1. sphalerite (ZnS), neutral zinc vacancy (V_Zn), 32-atom host supercell: rSCAN (remark: doubtful: the moment doesn't fit the electron count, so bands are partly filled on this k-mesh) net spin magnetisation per cell 0.888 μB, highest spin magnetic moment among all atomic sites 0.102 μB
2. hexagonal Gd2O3 (P-3m1, #164): DFT (PBEsol) lattice parameter a 3.705 Å, c lattice constant 5.834 Å, crystallographic density Dx 8.677 g/cm^3, average nearest-neighbor distance 2.299 Å, minimum distance between any two atoms 2.229 Å [experiment: Gd2O3 (phase not stated): density 7.407 g/cm³ (powder, 288 K, printed as relative density)]
3. B2 RuAl (Pm-3m): DFT (PBE) density of states within about 0.2 eV of the Fermi energy 0.786 states/eV per atom, average vF 5.605 10⁵ m/s
4. PdAu4 (C2/m): DFT (PBEsol) lattice parameter a 9.431 Å, b 2.906 Å, c lattice constant 6.954 Å, crystallographic density Dx 18.05 g/cm^3, average nearest-neighbor distance 2.820 Å, β angle of the conventional unit cell 120.3 degrees
5. Fe3Co2Ni (P-3m1), Cu substituting for Ni, 1 in 6: DFT (PBE) lattice parameter a 4.023 Å, c lattice constant 4.938 Å, mean dopant-site bond length (CN = 8) 2.480 Å, per-atom volume change ΔV/V0 0.204 %
6. Ga3AlN4 (Cm): mBJ hole conductivity effective mass (directional harmonic mean) 0.735 mₑ
7. AlPb11S4Se4Te4 (P3m1): DFT (PBE) (remark: doubtful: the moment doesn't fit the electron count, so bands are partly filled on this k-mesh) calculated widest band gap in the vicinity of the Fermi level 0.623 eV, calculated occupied-unoccupied gap 0.000 eV
8. hexagonal SiC (P63/mmc, #194), neutral silicon-on-carbon antisite defect (Si_C), in the silicon-rich limit, using a cell of 36 atoms: DFT (PBEsol) defect formation enthalpy ΔHf 5.43 eV
9. monoclinic AgCuAl (C2/m, #12): PET-OMat-S (machine-learned potential) formation energy -0.06 eV atom⁻¹
10. tetragonal Sr2NiWO6, (100) face, 11.2 Å thick layer: DFT (PBE) (remark: not the ground state) electron affinity (EA) 4.66 eV
11. 3R-ZrCl2 (R3m), sheet, 5 layers: DFT-LDA (remark: doubtful) E_vac − E_VBM 4.09 eV
12. orthorhombic Sb2Te3 (Pnma, #62), neutral tellurium vacancy (V_Te) (site 3 of 3), 40-atom host supercell: PBEsol+D3(BJ) calculated occupied-unoccupied gap 0.103 eV
13. NiSi (Pmmn): DFT (PBEsol) average volume per atom 11.3 Å3/atom [experiment: NiSi (Pnma): volume 12.09 Å³/atom (diffraction)]
14. orthorhombic Sb2Se3 (Pnma, #62), 2D sheet, 1 ML: DFT-LDA E_vac − E_VBM 5.21 eV [experiment: Sb2Se3 (orthorhombic, Pbnm setting, Pnma): ionisation energy 5.13 eV ((100) face, XPS valence band edge and secondary electron cut-off)]
15. rutile CrO2 (P42/mnm), (100) surface, 11.0 Å film: DFT (PBEsol) density of states within about 0.2 eV of the Fermi energy 0.350 states/eV per atom, spin polarization ratio near the Fermi energy 99.81 %, highest spin magnetic moment among all atomic sites 2.192 μB
16. rhombohedral GaS (R-3m, #166), 2D sheet, 1 ML: DFT-LDA cleavage energy Ecl 0.14 J/m^2
17. CaZn3F8 (Pm-3m): PBE+D3(BJ) (remark: doubtful: it includes the strain energy of another functional's geometry) CaF2–ZnF2 mixing energy (Fm-3m endmembers as reference) 26.50 meV/atom
18. BN, 2D sheet: DFT-LDA electron affinity (EA) 1.53 eV
19. cubic LaY3N4 (Pm-3m, #221): AM05 (remark: doubtful: it includes the strain energy of another functional's geometry) LaN–YN mixing energy (Fm-3m endmembers as reference) 71.68 meV/atom
20. cubic AlGa3P4 (P-43m, #215): SCAN average volume per atom 20.5 Å3/atom
21. orthorhombic PbSn (Pmma, #51): PBE+SOC (remark: doubtful: it includes the strain energy of another functional's geometry) formation energy 0.16 eV atom⁻¹
22. BeZnO2 (P3m1), (11-20) surface, 4.5 Å film: DFT-LDA electron affinity (EA) 3.56 eV
23. MoWSi4 (Cmmm): r2SCAN meta-GGA (remark: doubtful: it includes the strain energy of another functional's geometry) formation energy -0.38 eV atom⁻¹
24. InGaAl2Sb4 (Cm), (010) surface, 4.4 Å film: r2SCAN meta-GGA average nearest-neighbor distance 2.640 Å, z_max − z_min of the slab's atomic positions 2.922 Å, minimum distance between any two atoms 2.603 Å